Within hybrid DFT (HSE06), Sn₃SeS₂ (C2/c) is found to have a calculated energy gap of 0.00 eV.
Within DFT (r2SCAN), Zr2Fe3Sn (P63/mmc) is found to have a calculated energy gap of 0.00 eV.
Within hybrid DFT (HSE06), K2PdS8O26 (P-1) is found to have a calculated energy gap of 3.81 eV.
Within hybrid DFT (HSE06), MoH2Br6 (P-1) is found to have a calculated energy gap of 0.57 eV.
Within hybrid DFT (HSE06), Li3Sm2YTe6 (C2/m) (remark: 4f levels left out) is found to have a calculated energy gap of 1.44 eV.
YAg₂InS₄ (Imma) was studied in hybrid DFT (HSE06), where its calculated energy gap equals 1.05 eV.
CsK2HgCl5 (Immm) was studied in r2SCAN+rVV10, where its calculated energy gap equals 2.43 eV.
Within hybrid DFT (HSE06), K₄GaBr₇ (C2) is found to have a calculated energy gap of 3.96 eV.
Within hybrid DFT (HSE06), TbTmCF₂ (P3m1) (remark: 4f levels left out) is found to have a calculated energy gap of 1.95 eV.
Ba₄CuIr₂O₉ (P1) was studied in r2SCAN+U, where its calculated energy gap equals 0.42 eV.
Within DFT (r2SCAN), K₂MgBeAs₂ (Ibam) is found to have a calculated energy gap of 1.83 eV.
In the lab, Lu2NiMnO6 (P21/c) shows a band gap of 1.56 eV (UV-visible absorption). Within hybrid DFT (HSE06), Lu2NiMnO6 (P21/c) is found to have a calculated energy gap of 3.15 eV.